Simulation summary

Tb2Ni12P7 (space group P-6) / DFT-PBE / V/N 12.4 Å³ per atom
Zr2RuPtNi2Si4 (space group C222, #21) / PET-OMat-S (machine-learned potential) / V/N 14.8 Å³ per atom
RbCu4Te3 (space group P4/mmm, #123), biaxial ε∥ = +1.5%, (001) plane / DFT-PBEsol / V/N 23.2 Å³ per atom
CoNi2Fe2 (space group R3m, #160) / DFT-PBEsol / V/N 10.7 Å³ per atom
InGa2PAs2 (space group Imm2, #44), biaxial ε∥ = -2%, (001) plane / PET-OMAD-S+D3(BJ) (machine-learned potential) / V/N 22.4 Å³ per atom
Mg3ZnO4 (space group R-3m, #166) / optB88-vdW / V/N 9.7 Å³ per atom
CoSe (space group P63/mmc, #194), pressurized to 3 GPa / PET-OMat-S (machine-learned potential) / V/N 14.3 Å³ per atom; vs experiment: CoSe (P63/mmc) at ambient pressure: volume = 15.12 Å³/atom (diffraction)
Pb2Hg3Te5 (space group I-4m2, #119) / DFT-PBEsol / V/N 39.0 Å³ per atom
SrInCoO4 (space group P-6, #174) / PBE+U / V/N 12.7 Å³ per atom
CdZnS2 (space group P3m1, #156), uniaxial strain ε = +0.75% along [1-100] / PET-MAD-S 1.6 (machine-learned potential) / V/N 22.4 Å³ per atom
CoNiO2 (space group Fd-3m, #227) / MACE-MPA-0 (machine-learned potential) / V/N 9.9 Å³ per atom
T′-Sm2CuO4 / PET-OMat-S (machine-learned potential) / V/N 13.4 Å³ per atom
CoCrGe2 (space group P21, #4), uniaxial strain ε = -3% along [001] / PET-OMat-S (machine-learned potential) / V/N 13.0 Å³ per atom
C40 CrSi2 (space group P6222), at 1.5 GPa / rSCAN / V/N 11.5 Å³ per atom; vs experiment: CrSi2 (P6422) at ambient pressure: volume = 12.02 Å³/atom (diffraction)
MgBi2SnO6 (space group Cm) / PET-MAD-S 1.6 (machine-learned potential) / V/N 13.8 Å³ per atom
Pb4C3Ge (space group Amm2, #38), uniaxial strain ε = +2% along [001] / PET-OMat-S (machine-learned potential) / V/N 22.8 Å³ per atom
RuCoIrPtSi8 (space group Pmm2, #25) / DFT-PBEsol / V/N 14.5 Å³ per atom
InTe (space group P63/mmc, #194) / PBEsol+D3(BJ) / V/N 33.9 Å³ per atom; vs experiment: InTe (Fm-3m): volume = 29.22 Å³/atom (diffraction)
Co3NiGeSi3 (space group R3, #146), biaxial ε∥ = -2%, (0001) plane / PET-OMat-S (machine-learned potential) / V/N 11.1 Å³ per atom
MoNbRu2 (space group I4/mmm) / DFT-r2SCAN / V/N 15.3 Å³ per atom
diamond cubic Si (space group Fd-3m, #227) / PET-MAD-S 1.6 (machine-learned potential) / V/N 20.2 Å³ per atom; vs experiment: volume = 20.02 Å³/atom (298 K, diffraction)
Hf2MoN3 (space group P-3m1, #164) / DFT-PBEsol / V/N 10.8 Å³ per atom
CrVMoN3 (space group P3m1), at 4.5 GPa / SevenNet-l3i5 (machine-learned potential) / V/N 9.1 Å³ per atom
CsCl-type ThBi / DFT-r2SCAN / V/N 30.6 Å³ per atom